DFT results

When ordered BiSbSe1.5Te1.5 in Cm is calculated with PBE+D3(BJ), the average volume per atom is 29.9 Å³ per atom.

We ran PBE on KTlBr2 in P-3m1 and found that its elastic modulus C13 is 10.62 GPa, its elastic modulus C33 is 27.28 GPa, its elastic modulus C44 is 8.74 GPa, its Poisson's ratio from the Hill-averaged bulk and shear moduli is 0.308, its aggregate compressional wave velocity VP is 2.309 km s⁻¹ and its isotropic aggregate VS is 1.215 km s⁻¹.

When W4S3Se4Te in P3m1 (at 2 GPa) is calculated with PET-OMat-S+D3(BJ) (machine-learned potential), the average volume per atom is 18.9 Å³ per atom.

When a sheet of ordered In0.5Al0.25Ga0.25Se0.5Te0.5 is calculated with PBE, the computed minimum direct band gap is 1.258 eV.

We ran LDA on ordered Zn0.25Cd0.75Se in I-42m (-1.6% strain applied along the [110] axis) and found that its computed bandgap energy is 0.59 eV.

When Si2GeSn in Pmma (+1.6% uniaxial strain along [100]) is calculated with LDA, the near-Fermi-level density of states (DOS, window half-width ≈ 0.2 eV) is 0.102 states/eV per atom, the elastic strain energy is 1.850 meV/atom and the uniaxial normal stress (compression negative) is 1.522 GPa.

We ran SevenNet-l3i5 (machine-learned potential) on Cu2Zn3O5 in Imm2 and found that its lowest ω_opt(Γ) (< 0 if imaginary) is 51.21 1/cm.

We ran GW (G0W0 from PBEsol) on ordered InP0.75As0.25 in Pm and found that its computed minimum direct band gap is 0.785 eV.

We ran r2SCAN on RuGa2 in Fddd (with the lattice vectors of RuAl2) and found that its modulus of rigidity (Hill average) is 107.5 GPa, its Young's modulus E in the Hill approximation is 272.6 GPa, its Poisson's ratio from the Hill-averaged bulk and shear moduli is 0.268, its aggregate compressional wave velocity VP is 5.919 km s⁻¹ and its isotropic aggregate VS is 3.330 km s⁻¹.

We ran r2SCAN on TaNb2C3 in Immm (+1.5% biaxial strain in the (001) plane) and found that its near-Fermi-level density of states (DOS, window half-width ≈ 0.2 eV) is 0.338 states/eV per atom.

We ran LDA on a sheet of CrAsSe4 (+3% biaxial strain in its plane) and found that its near-Fermi-level density of states (DOS, window half-width ≈ 0.2 eV) is 0.597 states/eV per atom, its spin polarization near the Fermi level is 28.38 % and its maximum local spin moment is 2.071 μB.

When Pb2BiTaO6 in Fm-3m is calculated with r2SCAN, the average volume per atom is 15.5 Å³ per atom.

When ordered Ge0.5Si4.5C2 in Cm (+1.5% biaxial strain parallel to (100)) is calculated with PET-MAD-S 1.6 (machine-learned potential), the elastic strain energy is 5.453 meV/atom and the average of the two in-plane principal stresses (tension taken as positive) is 4.018 GPa.

When pyrochlore lutetium titanate (at 2 gigapascals) is calculated with HSE03, the computed minimum direct band gap is 3.994 eV.

We ran MACE-MPA-0 (machine-learned potential) on ordered BaCd0.5Hg0.5Se2 in Pmn21 and found that its average volume per atom is 31.8 Å³ per atom.

We ran r2SCAN+D3(BJ) on TaMo3S8 in Imm2 (-0.75% biaxial strain parallel to (010)) and found that its a is 3.190 Å, its b is 24.45 Å, its lattice constant c is 5.528 Å, its density is 5.587 g/cm³, its average nearest-neighbor distance ⟨dNN⟩ is 2.406 Å and its distance from tantalum to the closest atom in its first coordination shell is 2.426 Å.

When ZrMoCS in P3m1 (P3m1-type order, 50% pairs of dissimilar atoms) is calculated with PBEsol, the ΔHf is -0.87 eV atom⁻¹.

We ran LDA on AlBN2 in Pmma (at 4.5 GPa) and found that its hole effective mass mh* harmonically averaged over directions is 1.416 mₑ.

We ran PET-OMat-S (machine-learned potential) on LuPtSn2 in P4/mmm and found that its average volume per atom is 21.6 Å³ per atom.

We ran PBEsol on ZnSiN2 (zinc silicon nitride) in R3m and found that its lowest ω_opt(Γ) (< 0 if imaginary) is 162.2 1/cm.

We ran PBEsol on MgCl2 in Pnnm and found that its average volume per atom is 21.4 Å³ per atom. Experimentally, MgCl2 (P-3m1) has a volume of 22.68 Å³/atom (diffraction).

We ran PBEsol on YGa2AlN4 in Pm (+1.6% uniaxial strain along [100]) and found that its computed minimum direct band gap is 1.921 eV.

When MgTa2O6 (magnesium tantalate) in P42/mnm (+0.8% strain applied along the [001] axis) is calculated with PBE, the hole effective mass mh* harmonically averaged over directions is 1.823 mₑ.

We ran Stillinger-Weber (force field) on ordered Cd0.6Zn0.4S0.8Se0.2 in R3m and found that its modulus of rigidity (Hill average) is 37.55 GPa, its Young's modulus E in the Hill approximation is 95.92 GPa, its elastic modulus C11 is 126.6 GPa, its elastic modulus C12 is 46.18 GPa, its elastic modulus C13 is 42.76 GPa and its elastic modulus C33 is 129.1 GPa.